DFT results

compound  symmetry  observed  functional  remark  result
molybdenum sulfide selenide (MoSeS)  P6̄m2, hexagonal  MoSeS (P3m1): band gap = 1.96 eV (film, 1 layer, 13 K, scanning tunnelling spectroscopy)  HSE06  -  calculated band gap 0.99 eV
magnesium tantalate (MgTa₂O₆)  Pbcn, orthorhombic  -  r2SCAN shifted to the HSE06 gap  -  onset of direct absorption at 1 per μm 5.95 eV; calculated onset above band gap 0.16 eV; onset of direct absorption at 10 per μm 6.08 eV; direct absorption at 589 nm 0.00 per μm; efficiency of an ideal solar cell 0.5 μm thick by direct absorption 0.0 %
Ir5Ge7  I4mm  -  r²SCAN  metallic, and in good metals electrons carry most of the heat  bulk over shear modulus 2.80; longitudinal sound speed 4.74 km/s; transverse sound speed 2.33 km/s; mean sound speed 2.61 km/s; Debye temperature 306 K; minimum lattice thermal conductivity 0.81 W/(m K)
Nb₂VRh  Ama2, orthorhombic  -  r²SCAN  -  permittivity at 633 nm (ε1) -7.8; permittivity at 633 nm (ε2) 42
PdBiSb  P2₁/m, monoclinic  -  r2SCAN+rVV10  -  interband ε2 (0.5 eV) 63; interband ε2 (0.75 eV) 43; interband ε2 (1 eV) 41; interband ε2 (1.25 eV) 36; interband ε2 (1.5 eV) 30; interband ε2 (2 eV) 24
Sr₂Al₃Ge  R3̄m, rhombohedral  -  r²SCAN  -  unscreened plasma energy of free electrons 4.44 eV; least unscreened plasma energy over polarisations 4.05 eV; lowest plasmon 12.96 eV; plasmonic quality −ε1/ε2 at 633 nm 0.57; sunlight absorbed by an opaque piece 36 %; daylight through a 10 nm film 25 %
KNaWF6  P-31c  -  r2SCAN+U  -  volume 17.3 Å³/atom
YbCr2Al20  Fd-3m  -  r²SCAN  -  log moment slope with log volume 3.17; hydrostatic bulk modulus 91.6 GPa
ZrNb5  Cmmm  -  r²SCAN  -  formation energy 0.05 eV/atom
Pa₃B₂C₄  Immm, orthorhombic  -  r²SCAN  -  volume 12.9 Å³/atom
Y₄AlGe₄  C2/m, monoclinic  -  r²SCAN  -  states at the Fermi level 0.40 per eV per atom
CrSn₄Se₈  R3̄m, rhombohedral  -  r2SCAN+rVV10  -  states at Fermi level with spin-orbit coupling 0.29 per eV per atom
C₂H₅ClN₄  P2₁/c, monoclinic  -  r2SCAN+rVV10  -  electron effective mass 6.70 m_e
Cs2UO4  I4/mmm  -  r2SCAN shifted to the HSE06 gap  -  onset of direct absorption at 1 per μm 4.56 eV; calculated onset above band gap 0.90 eV; onset of direct absorption at 10 per μm 4.60 eV; direct absorption at 589 nm 0.00 per μm; efficiency of an ideal solar cell 0.5 μm thick by direct absorption 0.0 %
SrCa₈Bi₆  R3̄, rhombohedral  -  r2SCAN+rVV10  -  electron mass (in the ab plane) 0.67 m_e; electron mass (along c) 0.81 m_e
Ba2Al2Si3  C2/m  -  r²SCAN  -  volume 27.0 Å³/atom